- Sr2ZrTiO6 [I4/m], -2.25% uniaxial strain along [110], other dimensions held: r2SCAN (remark: doubtful) hole mass (harmonic mean over directions) 2.062 m_e
- CuTa [#187]: SCAN volume 14.9 Å³ per atom
- TiVO4 [Pmn21], +2.25% shear strain between [001] and [100]: PBE+U calculated band gap 1.88 eV
- hcp Sn: PBEsol density 7.563 g/cm³, mean distance to the nearest neighbour 3.316 Å, lattice constant a 3.341 Å, lattice constant c 5.394 Å, mean distance from the Sn site to its 12 nearest neighbours 3.328 Å [lab value: Sn (white tin, I41/amd): density 7.29 g/cm³ (288 K)]
- rock-salt SbSc: MACE-MPA-0 (machine-learned potential) volume 25.6 Å³ per atom [lab value: volume 24.87 Å³/atom (diffraction)]
- HfO6SnSr2 [#87]: PBEsol mean electron mass 0.38 electron masses
- AuScO2 [R-3m]: r2SCAN mean electron mass 0.63 electron masses
- MgSe2Zn [#115], under biaxial strain of +0.5% in the (100) plane: PBEsol mean electron mass 0.13 electron masses
- O9PbSr3Zr2 [#123]: PBE mean electron mass 0.34 electron masses
- PSbScTa [#187]: PBE density of states within about 0.4 eV of the Fermi level 0.443 states/eV per atom
- BaSi4Sr [#10]: WC energy of formation -0.48 eV per atom
- CsCl-type NiZr: PBE volume 16.6 Å³ per atom [lab value: NiZr (Cmcm): volume 16.65 Å³/atom (diffraction)]